Compound, Symmetry, Case, experimental value, Method, Remark, Result
Au₃AgSi₄P₄, No. 186, -, -, r²SCAN, -, shear modulus 40 GPa; Young's modulus 103 GPa
Zn₅Nd₂Ge₄, No. 38, -, -, r²SCAN, -, density 7.15 g/cm³; states at Fermi level 0.235 per eV per atom
Zn₂GeO₄, No. 227, temperature: 300, -, "Boltzmann equation in PET-MAD, on a structure that the potential relaxed and DFT didn't", -, "mean lattice thermal conductivity at 300 K by the Boltzmann equation in a learned potential 11.49 W/(m K); lattice thermal conductivity in its best direction at 300 K by the Boltzmann equation in a learned potential 11.49 W/(m K); lattice thermal conductivity in its worst direction at 300 K by the Boltzmann equation in a learned potential 11.49 W/(m K); ratio of the best direction's lattice thermal conductivity to the worst's at 300 K by the Boltzmann equation in a learned potential 1.00; mean lattice thermal conductivity with one isotope of each element at 300 K by the Boltzmann equation in a learned potential 11.76 W/(m K); mean width of the phonons, as a share of their frequency, at 300 K by the Boltzmann equation in a learned potential 2.62 %"
CdZnTeBr2, Imm2, -, -, r²SCAN, -, shear modulus 8 GPa; Young's modulus 20 GPa
pretulite (ScPO₄), -, -, -, DD-r2SCANH, -, excess of the least direct gap over the band gap by DD-r2SCANH 0.32 eV
BePa₂B₁₀, No. 123, -, -, r²SCAN, -, volume 9.5 Å³/atom
Al2H, P42/mnm, -, -, r²SCAN, -, ratio of the second-greatest to the greatest of the three principal plasma energies 1; share of sunlight that a flat surface absorbs 13 %; transmittance of daylight through a film 10 nm thick 8 %; plasmonic quality −ε1/ε2 at 633 nm 1.01; reflectance at 633 nm 80 %; contrast of the reflectance between polarisations at 633 nm 7 points
ZrN, No. 194, -, "ZrN (Fm-3m): plasma energy 8.08 eV (film, Drude-Lorentz fit to a published dielectric function)", r²SCAN, -, phonon-limited resistivity at 300 K along the best direction in r2SCAN 9.24 μΩ cm; ratio of the highest to the lowest resistivity by direction in r2SCAN 3.76; phonon-limited resistivity at 77 K by Ziman's formula in r2SCAN 1.31 μΩ cm; rise of the phonon-limited resistivity with temperature at 300 K in r2SCAN 0.445 % per K; Drude lifetime of the electrons at 300 K in r2SCAN 10.3 fs; plasma energy in r2SCAN 5.12 eV
Ga₂Cu₃Y, No. 191, -, -, r²SCAN, -, ratio of the second-greatest to the greatest of the three principal plasma energies 0.86; share of sunlight that a flat surface absorbs 39 %; transmittance of daylight through a film 10 nm thick 34 %; plasmonic quality −ε1/ε2 at 633 nm 0.27; reflectance at 633 nm 56 %; contrast of the reflectance between polarisations at 633 nm 10 points
CoTaSi, No. 62, -, -, "r2SCAN, harmonic", -, "lowest optical phonon at Γ (negative if imaginary) by r2SCAN 116 cm⁻¹; highest phonon at Γ without the LO shift by r2SCAN 454 cm⁻¹; lowest phonon among the waves that double the cell (negative if imaginary) by r2SCAN 82 cm⁻¹; most imaginary phonon (negative, or 0 if there is none) by r2SCAN 0 cm⁻¹; top of the phonon spectrum by r2SCAN 462 cm⁻¹; mean phonon frequency by r2SCAN 261 cm⁻¹"
VB₄, No. 58, -, -, "Meep, on r2SCAN", -, wire-grid extinction ratio at 365 nm 27.0 dB; wire-grid transmittance at 365 nm 65 %
Zn₇CdSe₈, No. 216, -, -, r²SCAN, -, lattice thermal conductivity in its best direction at 300 K by the Boltzmann equation in r2SCAN 9.18 W/(m K)
TaCaN₂, No. 194, -, "TaCaN2 (R-3m): formation enthalpy -643.7 kJ/mol, or -1.668 eV/atom (powder, high-temperature oxide melt drop solution calorimetry)", r²SCAN, -, formation energy -1.36 eV/atom
Al₂MgSiN₄, No. 4, -, -, DD-r2SCANH, -, calculated band gap 6.53 eV
CdSn2GeSe4, R3m, -, -, r²SCAN, -, bulk modulus 39 GPa
NiMgO₂, No. 131, -, -, Boltzmann equation in r2SCAN+U, -, "mean width of the phonons, as a share of their frequency, at 300 K by the Boltzmann equation in r2SCAN+U 1.01 %"
PdKRbP₂, No. 36, (111) surface plane, -, r2SCAN+rVV10, may be polar, surface energy 0.55 J/m2
BiCO3, R3m, -, -, rev-vdW-DF2, -, formation energy -1.30 eV/atom
WC-type TaAs, -, (11-20) surface plane, -, r²SCAN, -, work function 4.31 eV
TiZr₆N₆H₂, No. 166, -, -, r²SCAN, -, shear modulus 134 GPa; Young's modulus 339 GPa
WRuB6, Imm2, -, -, r²SCAN, -, magnetic moment 0.00 μB/atom
Y₂SbO₈As, No. 13, "wavelength: 193, thickness: 1000, diameter: 30, bias: 2, gap: HSE06, bands: semilocal", -, AMSET (on r2SCAN's bands), -, mobility of electrons in the photodiode 23.5 cm²/(V s); mobility of holes in the photodiode 1.3 cm²/(V s)
Cr₅BaS₈, No. 12, -, -, r²SCAN, the magnetic order is undecided, magnetic moment 0.00 μB/atom
CdMgS₂, No. 160, -, -, r2SCANh, -, volume 24.0 Å³/atom
TiSnO4, Cmm2, -, -, r²SCAN, -, density 5.65 g/cm³; energy above competing phases 24 meV/atom; cohesive energy 5.79 eV/atom
Bi₂InK₃, No. 72, -, -, r2SCAN+rVV10, -, magnetic moment 0.00 μB/atom
Zr₃B₂N₂, No. 187, -, -, r²SCAN, -, shear modulus 175 GPa; Young's modulus 427 GPa
Al₄IrOs₂, No. 139, -, -, "r2SCAN, with independent particles", -, film's extinction coefficient k at 365 nm 1.96; film's refractive index n at 365 nm 3.59
Ni₅O₄S, No. 194, -, -, r²SCAN, -, "mean linear thermal expansion at 300 K in the full quasi-harmonic approximation by r2SCAN 12.1 10⁻⁶/K; share of the positive part of the expansion at 300 K that modes with a negative Grüneisen parameter cancel, by r2SCAN 0.00 %"
Pt₂HfMgSb₂, No. 122, -, -, r²SCAN, -, bulk modulus 123 GPa
Na₂N, No. 139, -, -, rev-vdW-DF2, -, magnetic moment 0.00 μB/atom
AlCrB₂O₆, No. 148, "temperature: 300, grain: 20, mass of: B, mass: 27.0", -, "Boltzmann equation in r2SCAN, with B's mass set to 27", without scattering by spins, "lattice thermal conductivity along b at 300 K by the Boltzmann equation in r2SCAN, with one element's mass changed 41.93 W/(m K); lattice thermal conductivity along c at 300 K by the Boltzmann equation in r2SCAN, with one element's mass changed 34.19 W/(m K); mean lattice thermal conductivity in grains of 20 nm at 300 K by the Boltzmann equation in r2SCAN, with one element's mass changed 12.21 W/(m K)"